Calculated properties

We ran r2SCAN+D4 on the (100) surface plane of orthorhombic AgAlS$_{2}$ (silver aluminum disulfide) (Pna2$_{1}$, #33) (6.6-Å-thick slab) and found that its electron affinity is 3.24 eV.
We ran r2SCAN+rVV10 on hexagonal AlNi$_{5}$ (P$\bar{6}$2m, #189) and found that its net magnetic moment is 0.34 μB per atom.
When the (010) surface of Y6CuSe3S2 (C2/m) (17.8 Å film) is calculated with GGA-PBEsol, the density of states within about 0.2 eV of the Fermi level is 0.414 states/eV per atom.
When a neutral Cu interstitial in CsMnO6At (P312) (27-atom cell, from the pure elements) is calculated with r²SCAN, the formation energy is 2.01 eV.
When a (010) film of Ti5In (about 12 Å thick, with Sc for the outermost Ti) is calculated with GGA-PBEsol, the net magnetic moment is 0.05 μB per atom.
We ran SOGGA on tetragonal AlAg$_{4}$Mg$_{3}$ (I4/mmm, #139) and found that its density of states within about 0.4 eV of the Fermi level is 0.237 states/eV per atom.
We ran HSE12+SOC on monoclinic InSrClBr$_{2}$(010) surface (P2$_{1}$/m, #11) (7.1-Å-thick slab) and found that its electron affinity is 1.86 eV.
We ran OFR2 on L12 Pd$_{3}$Yb and found that its volume is 16.0 Å³ per atom. Measurements on Pd3Yb (Pm-3m) find a volume of 16.41 Å³/atom (diffraction).
When Cu substituting for Nb (site 2 of 2) in NbSe2 (P63/mmc) (1 in 12) is calculated with r2SCAN+rVV10, the density of states within about 0.4 eV of the Fermi level is 0.626 states/eV per atom.
We ran HSE on VMnGa (I4mm) and found that its theoretical band gap is 0.00 eV.
We ran rVV10 on trigonal Pt$_{4}$SnSe$_{10}$ (P$\bar{3}$m1, #164) and found that its formation energy is -0.34 eV per atom.
When orthorhombic SnIrY(001) surface (Pnma, #62) (4.0-Å-thick slab) is calculated with HSE12s, the density of states within about 0.2 eV of the Fermi level is 0.266 states/eV per atom.
We ran r2SCAN+rVV10 on HfSe3 (P21/m) and found that its lattice constant a is 5.405 Å, its lattice constant b is 3.726 Å and its lattice constant c is 9.464 Å. Experimentally, it has a = 5.379 Å (295 K, powder X-ray diffraction, on the paper's own axes).
We ran r2SCAN+SOC on the (110) surface of Hf2Zn2Ga (Cmmm) (8.0 Å film) and found that its surface energy is 2.13 J/m².
When the (100) surface of BaMnRhP2 (I-4m2) (5.9 Å film) is calculated with GGA-PBEsol, the work function is 3.70 eV.
When a sheet of CaSn2O3 (Pnma) (2 layers) is calculated with rVV10, the ionization potential is 5.01 eV.